MgBr2 (P63mc) by r2SCAN+D3(BJ) (remark: without LO-TO splitting) -> highest zone-center phonon frequency 341 cm-1
KNa2POS3 (Cm), +3% biaxial strain in the (001) plane by r²SCAN (remark: without LO-TO splitting) -> highest zone-center phonon frequency 1023 cm-1
AgAl7 (Pmmm) by EAM (force field) (remark: without LO-TO splitting) -> highest zone-center phonon frequency 284 cm-1
Rb2FCl (R-3m) by GGA-PBEsol (remark: without LO-TO splitting) -> highest zone-center phonon frequency 188 cm-1
HfZr2VN4 (P-6m2) by GGA-PBEsol (remark: without LO-TO splitting) -> highest zone-center phonon frequency 660 cm-1
KBiSe2 (R3m), at 6 GPa by GGA-PBEsol (remark: without LO-TO splitting) -> highest zone-center phonon frequency 188 cm-1
Zn2Ga3InO8 (R-3m) by SevenNet-0 (machine-learned potential) (remark: without LO-TO splitting) -> highest zone-center phonon frequency 624 cm-1
B2Al2P3As (P3m1) by GGA-PBEsol (remark: without LO-TO splitting) -> highest zone-center phonon frequency 698 cm-1
TiHg (Pmma) by r²SCAN (remark: without LO-TO splitting) -> highest zone-center phonon frequency 231 cm-1
Mg6CdO7 (I4/mmm) by SevenNet-0 (machine-learned potential) (remark: without LO-TO splitting) -> highest zone-center phonon frequency 586 cm-1
Co2PtNiAlSi (I212121), -1.5% biaxial strain in the (100) plane by PET-OMAD-S (machine-learned potential) (remark: without LO-TO splitting) -> highest zone-center phonon frequency 448 cm-1
Hg2Zn2TeS3 (Cm) by SevenNet-0 (machine-learned potential) (remark: without LO-TO splitting) -> highest zone-center phonon frequency 255 cm-1
SrInSn (P63mc), on the lattice of SrHgSn by PET-OMat-S (machine-learned potential) (remark: without LO-TO splitting) -> highest zone-center phonon frequency 147 cm-1
MgHfPt2 (Fm-3m) by GGA-PBEsol (remark: without LO-TO splitting) -> highest zone-center phonon frequency 276 cm-1
ZrPt (Pmma), on the lattice of TiPt by HSE (remark: without LO-TO splitting) -> highest zone-center phonon frequency 270 cm-1
TaTi2N3 (P31m) by GGA-PBEsol (remark: without LO-TO splitting) -> highest zone-center phonon frequency 604 cm-1
Mg3Pd4Zn2 (P-3m1) by PET-MAD-S 1.6 (machine-learned potential) (remark: without LO-TO splitting) -> highest zone-center phonon frequency 320 cm-1
In3GaSe2S2 (R3m), +1.5% uniaxial strain along [11-20] by rVV10 (remark: without LO-TO splitting) -> highest zone-center phonon frequency 266 cm-1
Sc3Al2N5 (R-3m), +3% biaxial strain in the (0001) plane by CHGNet 0.3.0+D3(BJ) (machine-learned potential) (remark: without LO-TO splitting) -> highest zone-center phonon frequency 630 cm-1
tetragonal scheelite BiVO4 (I41/a) by PET-OMAD-S (machine-learned potential) (remark: without LO-TO splitting) -> highest zone-center phonon frequency 796 cm-1; vs lab value: BiVO4 (monoclinic scheelite (clinobisvanite), C2/c): highest zone-centre phonon 826 cm⁻¹ (powder, Raman spectroscopy)
Cs2Ag2TiTe4 (C222) by MACE-MPA-0 (machine-learned potential) (remark: without LO-TO splitting) -> highest zone-center phonon frequency 251 cm-1
Hf4N (Cmmm) by MACE-MPA-0 (machine-learned potential) (remark: without LO-TO splitting) -> highest zone-center phonon frequency 473 cm-1
Zr3AgZn2 (P4/mmm), +1.6% biaxial strain in the (001) plane by r²SCAN (remark: without LO-TO splitting) -> highest zone-center phonon frequency 181 cm-1
B2 IrAl by r²SCAN (remark: without LO-TO splitting) -> highest zone-center phonon frequency 294 cm-1
monoclinic Ga2O3, -1% biaxial strain in the (001) plane by r²SCAN (remark: without LO-TO splitting) -> highest zone-center phonon frequency 768 cm-1; vs lab value: unstrained Ga2O3 (beta, monoclinic, C2/m): highest zone-centre phonon 767.3 cm⁻¹ (293 K, polarized micro-Raman)
Pd2CuSn (I4/mmm), -4.5% biaxial strain in the (010) plane by MACE-MPA-0 (machine-learned potential) (remark: without LO-TO splitting) -> highest zone-center phonon frequency 187 cm-1
RuO4 (I-42m), at 3 GPa by vdW-DF-C09 (remark: without LO-TO splitting) -> highest zone-center phonon frequency 959 cm-1
Pb3Si2C3 (Fmm2) by GGA-PBEsol (remark: without LO-TO splitting) -> highest zone-center phonon frequency 882 cm-1
CaYCu2Ge2 (P-3m1) by HSE (remark: without LO-TO splitting) -> highest zone-center phonon frequency 214 cm-1
HgTl2PbBr4 (C2/m) by r²SCAN (remark: without LO-TO splitting) -> highest zone-center phonon frequency 126 cm-1
PbSe2 (I4/mcm), +1.5% biaxial strain in the (001) plane by vdW-DF3-opt2 (remark: without LO-TO splitting) -> highest zone-center phonon frequency 249 cm-1
Ca4PAsBr2 (P2/m) by r²SCAN (remark: without LO-TO splitting) -> highest zone-center phonon frequency 277 cm-1